Computed values

DFT-PBEsol run on Ca2Ga4Se7S (Pm) finished: transverse wave speed cT in a polycrystalline solid = 2.209 km/s, Debye temperature ΘD from the average sound velocity = 253.0 K
DFT-PBEsol run on vacancy-ordered double perovskite Rb2PtCl6 (Fm-3m) finished: V/N = 27 A^3/atom; vs expt.: volume 26.82 Å³/atom (diffraction)
MACE-MPA-0 (machine-learned potential) run on Sb3AsNb4O16 (P1) finished: formation energy per atom = -2.2 eV/atom
PET-OMAD-S (machine-learned potential) run on Be6ZnS2Se5 (R3m) finished: V/N = 17 A^3/atom
DFT-r2SCAN run on IrNiSb (P4/nmm) finished: electronic DOS in a window of about ±0.2 eV centered on the Fermi energy = 0.148 states/eV per atom, polarization-averaged intraband plasma energy = 3.193 eV, intraband plasma frequency ωp (E ∥ ab) = 3.369 eV, c-axis Drude plasma frequency = 2.809 eV, product of resistivity and electron mean free path, averaged over directions = 34.13 10⁻¹⁶ Ω m², ρλ figure of merit for basal-plane transport = 31.09 10⁻¹⁶ Ω m²
rMS-RPBEl run on L12 Fe3Ga, [001], [110] shear strain component = +1.5% finished: electronic DOS in a window of about ±0.2 eV centered on the Fermi energy = 0.413 states/eV per atom, average vF = 3.174 10⁵ m/s, spin polarisation in the vicinity of the Fermi level = -57.40 %, maximum site-projected spin moment = 2.431 μ_B, E(ε) − E(0) = 1.174 meV atom⁻¹, shear stress component = 2.087 GPa; vs expt.: unstrained Fe3Ga (Fm-3m): ordered moment 1.7 μB (for Fe)
r²SCAN+SOC run on Ta2W2Re (I4mm) finished: formation energy per atom = -0.2 eV/atom
mBEEF run on In2Al3As3Sb2 (Imm2) (remark: doubtful: it includes the strain energy of another functional's geometry) finished: formation energy per atom = -0.4 eV/atom
DFT-PBEsol run on MgZn4Se5 (I-4m2), -4.5% biaxial strain in the (001) plane finished: low-frequency dielectric constant = 9
PET-OMAD-S (machine-learned potential) run on rutile MgF2 (P42/mnm) finished: V/N = 11 A^3/atom; vs expt.: volume 10.87 Å³/atom (diffraction)
PET-OMat-S (machine-learned potential) run on NaAlSe2 (C2/c) finished: formation energy per atom = -1.0 eV/atom
DFT-PBEsol run on In4As2PSb (I-4), (001) biaxial strain, ε = +2% finished: V/N = 29 A^3/atom